DFT results

vdW-DF2 run on AuAg3Sn4 (space group P2/m, No. 10) finished: DOS near EF (about ±0.2 eV) = 0.479 states/eV per atom
EAM (force field) run on L12 MgAg3 finished: lowest q = 0 optical phonon frequency ν_opt (minus sign if imaginary) = 103.1 cm^-1
PBE run on rock-salt indium nitride (space group Fm-3m, No. 225) finished: crystal density = 8.198 g cm⁻³, average nearest-neighbor distance ⟨dNN⟩ = 2.354 Å, unit-cell edge length a = 4.708 Å, average distance from the In site to its 6 nearest neighbors = 2.354 Å; vs experiment: InN (hexagonal, P63mc): density = 6.88 g/cm³ (298 K)
HSE06@PBE run on MgZn5O6 (space group Cm, No. 8) finished: calculated Eg = 2.81 eV
WC run on bcc Fe (space group Im-3m), -3.6% uniaxial strain along [001] finished: total magnetic moment per atom = 2.05 Bohr magnetons per atom; vs experiment: unstrained Fe (Im-3m): saturation moment per atom = 2.22 μB (ground state)
PBEsol run on PbZnS2 (space group P3m1, No. 156) finished: calculated minimum direct energy gap = 1.454 eV
RPBE run on cobalt monoboride (space group Pnma, No. 62) finished: calculated Eg = 0.00 eV; vs experiment: band gap = 0 eV (a metal, no gap)
PBEsol run on HgZnS2 (space group P3m1, No. 156), under uniaxial strain of +1.5% in the [11-20] direction finished: calculated Eg = 0.36 eV
PBEsol run on MnP-type iron arsenide, +1.5% biaxial strain parallel to (100) (remark: doubtful) finished: DOS near EF (about ±0.2 eV) = 0.406 states/eV per atom, energy difference ΔE with respect to the unstrained lattice = 4.876 meV per atom
AM05 run on GaAlN2 (space group P3m1, No. 156) finished: directionally averaged hole effective mass (harmonic mean) = 0.597 m₀
PBE run on MnPdPt2Ni4 (space group Pmm2, No. 25) finished: total magnetic moment per atom = 0.87 Bohr magnetons per atom
BLYP run on In3AlGaN2Sb3 (space group Cm, No. 8) finished: DOS near EF (about ±0.2 eV) = 0.181 states/eV per atom
PBE+D3(BJ) run on HfTiS4 (space group P2/m, No. 10) finished: unit-cell edge length a = 5.635 Å, unit-cell parameter b = 3.488 Å, lattice constant c = 6.040 Å, crystal density = 4.960 g cm⁻³, average nearest-neighbor distance ⟨dNN⟩ = 2.449 Å, ∠(a, c) of the conventional cell = 90.06 °
PBE run on cubic perovskite potassium nickel trifluoride (space group Pm-3m, No. 221), (001) plane strained biaxially by +3%, remaining dimensions unchanged finished: calculated Eg = 1.43 eV; vs experiment: unstrained KNiF3 (cubic perovskite, Pm-3m): band gap = 6.2 eV (approximate value)
PBE+D3(BJ) run on NbMoS2Se2 (space group P3m1, No. 156), (0001) plane strained biaxially by -3.6%, remaining dimensions unchanged finished: average nearest-neighbor distance ⟨dNN⟩ = 2.450 Å, smallest first-neighbour distance of selenium = 2.517 Å, distance from selenium to the furthest atom in its first coordination sphere = 2.563 Å
PBE+D3(BJ) run on AlPS2Te2 (space group C2, No. 5), +1.5% biaxial strain parallel to (001) (remark: without LO-TO splitting) finished: highest Γ-point phonon frequency = 512 cm^-1
r2SCAN run on In2GaAlP4 (space group Cm, No. 8), -3% biaxial strain parallel to (001) finished: εs = 11.3
RPBE+D3 run on Al4SeS3 (space group P-3m1, No. 164), P-3m1 configuration, 17% heteroatomic pairs finished: average electron effective mass = 0.56 m₀
PBE run on δ2-molybdenum mononitride finished: mean atomic volume = 10.1 Å³/atom; vs experiment: MoN (P63mc): volume = 10.01 Å³/atom (diffraction)
r2SCAN run on CdMg4O5 (space group I-4m2, No. 119), (001) plane strained biaxially by +1.6%, remaining dimensions unchanged finished: average nearest-neighbor distance ⟨dNN⟩ = 2.019 Å, smallest first-neighbour distance of magnesium = 1.991 Å, distance from magnesium to the furthest atom in its first coordination sphere = 2.005 Å
PBE run on W2CrN3 (space group P-6m2, No. 187), in the W2MoN3 lattice finished: calculated Eg = 0.00 eV
PET-OMat-S (machine-learned potential) run on Ga3N2P (space group P3m1) finished: ΔEf = -0.26 eV atom⁻¹
PBE run on Ni2GaBi (space group Pmn21, No. 31), +1.6% biaxial strain parallel to (001) finished: distance from nickel to the furthest atom in its first coordination sphere = 3.106 Å, strain perpendicular to the (001) plane = -1.716 %
PBE run on MgCd2SSe2 (space group Imm2, No. 44), -1.2% biaxial strain parallel to (001) finished: unit-cell edge length a = 4.209 Å, unit-cell parameter b = 12.64 Å, lattice constant c = 6.103 Å, crystal density = 4.490 g cm⁻³, average nearest-neighbor distance ⟨dNN⟩ = 2.546 Å, smallest first-neighbour distance of selenium = 2.589 Å
LDA run on PbCdSeTe (space group P3m1, No. 156) finished: directionally averaged hole effective mass (harmonic mean) = 0.347 m₀
HSE03 run on ZnGeTi2O6 (space group R3, No. 146), (0001) plane strained biaxially by -3%, remaining dimensions unchanged finished: calculated minimum direct energy gap = 2.172 eV
PBEsol run on HgZn2O3 (space group R3, No. 146), +2.4% biaxial strain parallel to (0001) finished: unit-cell edge length a = 5.918 Å, lattice constant c = 16.35 Å, crystal density = 7.621 g cm⁻³, average nearest-neighbor distance ⟨dNN⟩ = 2.021 Å, smallest first-neighbour distance of mercury = 2.215 Å, distance from mercury to the furthest atom in its first coordination sphere = 2.299 Å
GLLB-SC run on T2-MgAl2C2 (space group P-3m1, No. 164), +1.2% biaxial strain parallel to (0001) finished: directionally averaged hole effective mass (harmonic mean) = 0.666 m₀
PBE run on Au3Cu3Sn2 (space group P-6m2), +2% biaxial strain in the (0001) plane, other dimensions held finished: DOS near EF (about ±0.2 eV) = 0.294 states/eV per atom, energy difference ΔE with respect to the unstrained lattice = 6.919 meV per atom, avg. in-plane stress (+ = tension) = 3.186 GPa
r2SCAN run on Cd3Al2SnO8 (space group Cm) finished: average electron effective mass = 0.27 m₀
PBEsol run on cubic potassium aluminate finished: crystal density = 2.534 g cm⁻³, average nearest-neighbor distance ⟨dNN⟩ = 2.131 Å, unit-cell edge length a = 8.011 Å, average distance from the K site to its 20 nearest neighbors = 3.380 Å; vs experiment: a = 7.69 Å (cubic, high-cristobalite related)
MS2 run on 2H-silicon carbide, +2.4% biaxial strain parallel to (10-10) finished: lowest q = 0 optical phonon frequency ν_opt (minus sign if imaginary) = 259.5 cm^-1